Computed values

* AlCrO₂Cl₂ (space group Pmm2, orthorhombic): r2SCAN+U+rVV10 average volume per atom 15.3 Å3/atom
* Fe₆OF₁₁ (space group Amm2, orthorhombic): r2SCAN+U average volume per atom 12.0 Å3/atom
* LaPuH₂I₄ (space group P6̄m2, hexagonal): r2SCAN+rVV10 average volume per atom 28.8 Å3/atom
* Cs₂Er₂US₆ (space group C2/m, monoclinic): r2SCAN+rVV10 average volume per atom 30.6 Å3/atom
* LaAuAsF (space group P4/nmm, tetragonal): r2SCAN average volume per atom 19.0 Å3/atom
* Ra₆ThO₈ (space group Fm3̄m, cubic): r2SCAN average volume per atom 24.0 Å3/atom
* Ag₂TeO₄ (space group Pbam, orthorhombic): r2SCAN average volume per atom 13.5 Å3/atom
* PbCu₂(SeO₃)₂Br₂ (space group Cmcm, orthorhombic): r2SCAN+U average volume per atom 17.9 Å3/atom
* BaNiZn (space group Pnma): r2SCAN average volume per atom 26.7 Å3/atom
* Zn₂Fe₂OTe₃ (space group P4̄m2, tetragonal): r2SCAN average volume per atom 22.9 Å3/atom
* Y₃Ir₂AuIn₃ (space group P6̄2m, hexagonal): r2SCAN average volume per atom 21.7 Å3/atom
* Sr₂Au₅Al₅ (space group Amm2, orthorhombic): r2SCAN average volume per atom 20.6 Å3/atom
* Cs₃ReCl₂F₆ (space group C2/m, monoclinic): r2SCAN average volume per atom 25.4 Å3/atom
* C₁₈H₁₄N₂O₃S (space group P1̄, triclinic): r2SCAN+rVV10 average volume per atom 9.3 Å3/atom
* SrHfSb2 (space group R-3m): r2SCAN+rVV10 average volume per atom 29.6 Å3/atom
* C₆H₈CdN₆O₆ (space group P2₁/c, monoclinic): r2SCAN+rVV10 average volume per atom 9.9 Å3/atom; vs measured: volume 10.56 Å³/atom (298 K, diffraction)
* Cs₃KTh₂Se₆ (space group C2/m, monoclinic): r2SCAN+rVV10 average volume per atom 36.0 Å3/atom
* Cs₂TlFeO₄ (space group I4̄, tetragonal): r2SCAN+U average volume per atom 20.3 Å3/atom
* SrNi₅Ge₂ (space group Immm, orthorhombic): r2SCAN average volume per atom 14.6 Å3/atom
* Ti₆RhPd (space group Cmmm, orthorhombic): r2SCAN average volume per atom 16.0 Å3/atom
* Ce₂PrTbN₄ (space group P2/m, monoclinic): r2SCAN average volume per atom 16.3 Å3/atom
* CCl₄ phase III: r2SCAN+rVV10 average volume per atom 24.0 Å3/atom
* ScPt7Ge2 (space group I4/mmm): r2SCAN average volume per atom 16.2 Å3/atom
* AgAuTe₂ (space group Immm, orthorhombic): r2SCAN+rVV10 average volume per atom 26.4 Å3/atom